Q: What does EAM (force field) give for D022 titanium trialuminide (I4/mmm) (-0.75% biaxial strain in the (001) plane) (remark: doubtful: it relaxed to a cell whose proportions differ from the given one's by over 8%)?
A: The volume is 16.6 Å³ per atom.

Experimentally, TaN (P-62m) has a volume of 11.34 Å³/atom (diffraction).
Q: What does PBE give for epsilon-tantalum(III) nitride (P-62m)?
A: The volume is 11.6 Å³ per atom.

Experiment gives unstrained Ti (P63/mmc) a volume of 17.66 Å³/atom (diffraction).
Task: estimate the PBEsol result for alpha-Ti (P63/mmc) (-1.6% biaxial strain in the (0001) plane).
Answer: volume 16.4 Å³ per atom

When AgAl (R-3m) is measured, the volume is 17.18 Å³/atom (diffraction).
Task: estimate the PBEsol result for AgAl (P-6m2).
Answer: volume 16.2 Å³ per atom

Q: What does PBEsol give for Ti2CSn MAX phase (P63/mmc) (-1% uniaxial strain along [0001])?
A: The volume is 14.5 Å³ per atom.

Task: estimate the LDA result for Y4P3S (Pm-3m).
Answer: volume 21.0 Å³ per atom

Task: estimate the PBEsol result for VTaO4 (I-4m2).
Answer: volume 12.1 Å³ per atom

Q: What does PBEsol give for InGaAl2P4 (P-42m)?
A: The volume is 21.5 Å³ per atom.

Experiment gives NaCl (Fm-3m) a volume of 22.19 Å³/atom (diffraction).
Q: What does PBEsol give for common salt (NaCl)?
A: The volume is 22.1 Å³ per atom.

Task: estimate the LDA result for GaAlP2 (R3m).
Answer: volume 20.1 Å³ per atom

Q: What does PET-OMAD-S (machine-learned potential) give for In3Sb2As (P3m1)?
A: The volume is 32.4 Å³ per atom.

Experiment gives MgAg (Pm-3m) a volume of 17.64 Å³/atom (diffraction).
Task: estimate the PBEsol result for B2 MgAg (Pm-3m).
Answer: volume 17.7 Å³ per atom